Calculated properties

Compound, Symmetry, System, Theory, Remark, Ionisation energy [eV], experimental value
In2Ga4SeS5, -, 2D sheet, PBE, -, 6.07, -
Pb4S2SeTe, C2/m, "(100) surface, 21.1 Å film", PBE, -, 5.09, -
boron nitride (BN), Fmm2, "2D sheet, number of layers: 2", rev-vdW-DF2, -, 5.92, -
WMoO4, Cm, "2D sheet, layer count 1", LDA, -, 6.89, -
HT-lithium cobalt dioxide(11-20) surface, -, film thickness 5.6 Å, LAK, -, 4.87, -
zinc monosulfide (ZnS), -, "(110)-cut slab, around 10 angstroms thick, outermost sulfur swapped out for selenium", HSE06+D3(BJ), -, 6.32, -
fluorite CdF2, Fm-3m, "(110) surface, 21.0 Å film", r2SCAN+D3(BJ), -, 7.64, "CdF2 (Fm-3m): ionisation energy = 11.7 eV (photoemission threshold, Ar-sputtered and annealed surface, UPS)"
zincblende magnesium selenide(110) surface, -, film thickness 8.4 Å, HSE06@PBE, -, 6.95, -
orthorhombic GeS, Pnma, "sheet, 1 layer", rev-vdW-DF2, -, 5.11, "GeS (orthorhombic (GeS-type, Pnma)): ionisation energy = 5.7 eV (photoemission)"
2H-gallium monoarsenide(10-10) surface, -, film thickness 3.4 Å, RPBE+D3, -, 5.12, GaAs (F-43m): ionisation energy = 5.47 eV (vacuum-cleaved surface)
wurtzite-derived magnesium germanium nitride(100) surface, -, film thickness 8.2 Å, HSE06@PBE, -, 5.76, -
fergusonite LaNbO4, C2/c, "(010) surface, 5.7 Å film", PBE, -, 6.51, -
cesium cadmium tribromide (CsCdBr3), P63/mmc, "(10-10) surface, film thickness 19.8 Å", HSE06@PBE, -, 6.53, -
alpha-germanium(II) selenide, Pnma, "2D sheet, number of layers: 3", rev-vdW-DF2, -, 4.71, "GeSe (orthorhombic (GeS-type, Pnma)): ionisation energy = 5.47 eV (photoemission)"
SnSSe, Cm, "2D sheet, layer count 1", LDA, doubtful, 6.22, -
β-Si3N4, P63/m, "(0001) surface, 4.4 Å film", PBE, -, 5.84, -
wurtzite carborundum(10-10) surface, -, 16.0 Å thick hydrogen-passivated film, HSE06@PBE, -, 5.53, -
Al5PAs3Sb(010) surface, Cm, film thickness 4.1 Å, HSE06@PBE, -, 6.05, -
CuPt-ordered InAlP2, R3m, "(11-20) surface, 10.1 Å film", PBEsol, -, 5.48, -
Al2AsSb(11-20) surface, R3m, film thickness 8.4 Å, r2SCAN+rVV10, -, 5.34, -
Hg2Zn3S5(11-20) surface, R3m, film thickness 3.9 Å, HSEsol, -, 6.48, -
Pb2SSe(11-20) surface, R-3m, film thickness 4.2 Å, PBE, -, 4.75, -
SnF4, I4/mmm, "sheet, 1 layer", r2SCAN+rVV10, -, 11.21, -
cubic CsO4Cl(001) surface, F-43m, film thickness 12.1 Å, r2SCAN, -, 7.41, -
wurtzite SiGe, P63mc, "(10-10) surface, 6.8 Å film, hydrogen-capped", PBE, -, 4.58, -
beta-NaFeO2-type magnesium silicon nitride(100) surface, -, film thickness 13.3 Å, PBE, -, 4.78, -
WMoTe4, C2/m, "2D sheet, number of layers: 2", LDA, -, 5.01, -
3R-MoSSe, -, "2D sheet, layer count 1", PW91, doubtful, 6.04, -
YSc4N5, Immm, "(010) surface, 9.2 Å film", BLYP, -, 2.86, -
zinc-blende tin monocarbide(110) surface, F-43m, 8.9 Å thick hydrogen-passivated film, rSCAN, -, 4.70, -
3R-gallium monoselenide, -, "2D sheet, layer count 1", optB88-vdW, -, 6.12, GaSe (phase not stated): ionisation energy = 5.4 eV
indium(II) selenide (InSe), -, 2D sheet, revPBE, -, 5.86, -